First-principles data

crystal  symmetry  system  functional  remark  result  experiment
(001) BaCdS2 surface  #62  t_film = 20.7 Å  LDA  -  VBM depth below vacuum 5.78 eV  -
(100) InAl4N5 surface  #82  t_film = 7.1 Å  r²SCAN  -  electron affinity χ 5.08 eV  -
(001) Mg5YAg6 surface  #10  t_film = 7.1 Å  GGA-PBEsol  doubtful  DOS within ~0.2 eV of EF 0.591 states/eV per atom  -
Ca2Pd2Bi  C2/c  (100) surface, 4.9 Å film  r2SCAN+SOC  doubtful  DOS within ~0.2 eV of EF 0.560 states/eV per atom  -
CaTiF6  -  slab cut parallel to the (001) plane, ~8 Å thick, outermost F replaced by Cl  rev-vdW-DF2  -  VBM depth below vacuum 8.18 eV  -
NiCl2  #186  -  MS-PBEl  -  maximum local spin moment 1.577 μB  NiCl2 (R-3m): ordered moment = 2.11 μB (for Ni)
Ca2MnNi4As3  P-4m2  neutral H interstitial, 30-atom cell, from the pure elements  SOGGA11  not the ground state; doubtful: it includes the strain energy of another functional's geometry  energy of formation 0.02 eV  -
(010) SnGeTe3 surface  #46  t_film = 18.9 Å  HSE  doubtful  WF 4.46 eV  -
CdZn3S2Te2  #156  -  PET-MAD-S 1.6 (machine-learned potential)  -  lowest zone-centre optic mode frequency (negative when imaginary) 36.20 cm⁻¹  -
In5AlAs6  P-1  neutral Al interstitial, 36-atom cell, from the pure elements  HSE  doubtful: it includes the strain energy of another functional's geometry  energy of formation -0.86 eV  -
Ti4FeZn  P4/mmm  (110) surface, 4.2 Å film  GGA-PBEsol  -  WF 4.07 eV  -
InGa2PAs2  P3m1  neutral In vacancy (site 1 of 2), 36-atom cell, from the pure elements  r2SCAN+D4  -  energy of formation 2.53 eV  -
Ag7Al  #123  neutral Ag vacancy (site 3 of 4), 32-site supercell, μ_Ag at the Ag-rich limit  PET-OMat-S (machine-learned potential)  -  energy of formation 0.77 eV  -
Ge2ZrF8  #12  substitutional O impurity at the F site (site 3 of 3), site fraction 1/32  rVV10  -  total spin magnetic moment of the cell 1 μB; maximum local spin moment 0.192 μB  -
(100) CuInSn surface  #129  t_film = 6.7 Å  LDA  doubtful  DOS within ~0.2 eV of EF 0.581 states/eV per atom  -
(110) MgLa2Y surface  #99  t_film = 5.2 Å  HSE  -  DOS within ~0.2 eV of EF 1.185 states/eV per atom  -
CsBrF6  #148  -  GGA-PBEsol  doubtful  CBM effective mass 3.13 mₑ  -
In5Ga2AsSb6  #8  substitutional Al impurity at the Ga site (next to 1 As and 3 Sb), site fraction 1/6  r²SCAN  -  calculated HOMO-LUMO gap 0.000 eV  -
(101) CsCo2S2 surface  #139  t_film = 10.7 Å  r²SCAN  -  WF 3.85 eV  -
ZrTiV4N2  #74  -  r²SCAN  -  volumetric mass density 6.199 g/cm3; average nearest-neighbor distance 2.161 Å; a 4.425 Å; b lattice parameter 4.427 Å; c-axis length 20.29 Å; mean interatomic distance between titanium and its 5 nearest neighbouring atoms 2.193 Å  -
LaPtCu4  #216  substitutional Ga impurity at the Pt site, site fraction 1/4  r2SCAN+SOC  -  DOS within ~0.4 eV of EF 0.427 states/eV per atom  -
(010) IrF4 surface  #43  t_film = 11.9 Å  HSE  -  VBM depth below vacuum 7.54 eV  -
Ca3Al2O6  #139  -  vdW-DF3-opt1  -  direction-averaged hole mass mh (harmonic mean) 1.026 mₑ  -
(010) Au4Al surface  #65  t_film = 19.5 Å  optB86b-vdW  doubtful: it includes the strain energy of another functional's geometry  surface energy σ 1.18 J/m2  -